Formula; Space group; Case; Method; Remark; Result; experimental value
Ba3SSe2; C2/c, no. 15; substitutional As impurity at the S site, 1-in-6 replacement; LDA; -; "net spin magnetisation per cell 1 μB; largest atomic spin magnetic moment 0.571 μB"; -
Hf3Ir2RhAl3; P-62m, no. 189; -; MACE-MPA-0 (machine-learned potential); -; mean atomic volume 17.0 Å³ per atom; -
YIr4Ge6; I-42m, no. 121; -; PBEsol; -; B_0 169 GPa; -
Fe3AuO; Cmcm, no. 63; substitutional S impurity at the O site, 1-in-6 replacement; r2SCAN; -; ΔE_sub 2.51 eV; -
Al6P2As3Sb; P3m1; S substituting for As (site 3 of 3), 1 in 9; HSE06; -; theoretical E_LUMO − E_HOMO 0.000 eV; -
HgCN2 (mercuric cyanamide); P2_1/c, no. 14; substitutional Sb impurity at the Hg site, 1-in-8 replacement; HSE06; doubtful: it includes the strain energy of another functional's geometry; ΔE_sub 1.17 eV; -
GeSi7; P2/c; -; LDA; -; "theoretical max. energy gap near E_F 0.555 eV; theoretical E_LUMO − E_HOMO 0.555 eV"; -
Nb4W3Mo4; -; (110) film, about 9 Å thick, orientation given in the ordered crystal's axes, with chromium in place of the outermost tungsten; HSEsol; -; vacuum work function 4.22 eV; -
Np2Ni2In; P4/mbm, no. 127; -; HSE06; not the ground state; total magnetic moment per atom 1.58 Bohr magnetons per atom; -
MnO2; Fd-3m; Fe substituting for Mn, 1 in 8; r2SCAN; not the ground state; "net spin magnetisation per cell 23 μB; largest atomic spin magnetic moment 2.703 μB"; -
PtCu3; I4/mmm, no. 139; substitutional Pd impurity at the Cu site (site 2 of 2), 1-in-24 replacement; PET-OMat-S (machine-learned potential); -; ΔE_sub 0.08 eV; -
Ga6AlAs5Sb2; R3m, no. 160; substitutional Cd impurity at the Al site, 1-in-4 replacement; HSE06; -; theoretical E_LUMO − E_HOMO 0.000 eV; -
Zn3Se2Te; P3m1, no. 156; neutral interstitial O atom, 48-atom supercell; DSH; -; "theoretical max. energy gap near E_F 2.005 eV; theoretical E_LUMO − E_HOMO 2.005 eV"; -
TiTa5; P2_1/m, no. 11; -; r2SCAN+D3(BJ); -; density of states N(E) averaged over approximately E_F ± 0.4 eV 1.351 states/eV per atom; -
Nb3CoBi; P2_1/m, no. 11; -; r2SCAN; -; Debye temperature derived from elastic moduli 307.9 K; -
Nb3Au2; I4/mmm, no. 139; substitutional Y impurity at the Au site, 1-in-10 replacement; PET-OMat-S (machine-learned potential); -; ΔE_sub 0.66 eV; -
PdF4 (palladium(IV) fluoride); I4_1md, no. 109; -; BLYP; -; mean atomic volume 13.3 Å³ per atom; PdF4 (Fdd2): volume 12.57 Å³/atom (diffraction)
Sc2NiGa; -; (110) film, ~9 Å thick, indexed on the ordered crystal's axes; HISS; -; density of states N(E) averaged over approximately E_F ± 0.2 eV 0.571 states/eV per atom; -
Mg4ZnIn5(110) surface; P4/mmm, no. 123; 8.9 Å thick layer; r2SCAN+SOC; -; density of states N(E) averaged over approximately E_F ± 0.2 eV 0.394 states/eV per atom; -
Ni6In2C(111) surface; Fm-3m, no. 225; 8.6 Å thick layer; HISS; -; vacuum work function 4.94 eV; -
chalcopyrite zinc germanium diarsenide; I-42d, no. 122; -; SOGGA11; -; B_0 70 GPa; -
CdHg3ZnTe5; Cm, no. 8; -; HSE06; -; "theoretical max. energy gap near E_F 0.404 eV; theoretical E_LUMO − E_HOMO 0.404 eV"; -
bixbyite indium sesquioxide; -; substitutional Rh impurity at the In site (site 1 of 2), 1-in-16 replacement; r2SCAN; -; "theoretical max. energy gap near E_F 1.152 eV; theoretical E_LUMO − E_HOMO 0.589 eV"; undoped In2O3 (Ia-3): band gap 2.8 eV (indirect)
HfZr2TiN4(11-20) surface; P3m1, no. 156; 7.7 Å thick layer; MS1; -; vacuum work function 3.77 eV; -